rock-salt LuBi (Fm-3m), -1.5% uniaxial strain along [001] by rev-vdW-DF2 → volume 29.6 A^3/atom
K4NaLiB2P4 (Cm), at 1 GPa by DFT (PBEsol) → volume 24.1 A^3/atom
Mo₄WTa₅ (P4/mmm) by DFT (PBEsol) → volume 16.4 A^3/atom
ZrTiSe4 (C2/m) by r2SCAN meta-GGA → volume 25.3 A^3/atom; vs expt.: ZrTiSe4 (P2/m): volume 23.13 Å³/atom (diffraction)
Cr2FeGaN (P4/mmm), -1.2% biaxial strain in the (001) plane by DFT (PBEsol) → volume 10.4 A^3/atom
CoIrScSi (F-43m) by PET-OMat-S (machine-learned potential) → volume 13.9 A^3/atom
PtSnSe₄ (C2/m) by vdW-DF2 → volume 27.6 A^3/atom
BiTi₂Sb₃ (Fmm2) by vdW-DF → volume 24.4 A^3/atom
ZnNiY₂ (P2₁/m) by DFT (PBEsol) → volume 20.8 A^3/atom
Co₂Ru₃Ni (Amm2) by PET-OMat-S (machine-learned potential) → volume 12.3 A^3/atom
Al2PAs (P-4m2) by DFT (PBEsol) → volume 21.7 A^3/atom
TiHfLi₄Na₄O₈ (P-1) by MACE-MPA-0 (machine-learned potential) → volume 11.9 A^3/atom